Computed values

Within HSEsol, monoclinic TiSi<sub>2</sub>O<sub>6</sub> (C2/c) is found to have an average volume per atom of 11.4 Å³/atom.
Within r²SCAN+rVV10, orthorhombic ordered Mg<sub>0.5</sub>Hg<sub>0.25</sub>Cd<sub>0.25</sub>S (Pmn2<sub>1</sub>) is found to have an average volume per atom of 23.9 Å³/atom.
Within r²SCAN+rVV10, orthorhombic ordered MgTe<sub>0.25</sub>Se<sub>0.75</sub> (Pmn2<sub>1</sub>) is found to have an average volume per atom of 27.7 Å³/atom.
Within r²SCAN, monoclinic Fe<sub>2</sub>TiO<sub>5</sub> (C2/c) is found to have an average volume per atom of 10.4 Å³/atom. As measured, it has a volume of 10.43 Å³/atom (diffraction).
Pt2TiSi (Pnma) was studied in r²SCAN, where its average volume per atom equals 15.2 Å³/atom.
FeAlB (Cmcm) was studied in r²SCAN, where its average volume per atom equals 10.1 Å³/atom.
trigonal In<sub>3</sub>Te<sub>2</sub>Se<sub>2</sub> (P-3m1) was studied in r²SCAN+rVV10, where its average volume per atom equals 31.6 Å³/atom.
Within r²SCAN, orthorhombic ZrTaN<sub>3</sub> (Pnma) is found to have an average volume per atom of 10.7 Å³/atom.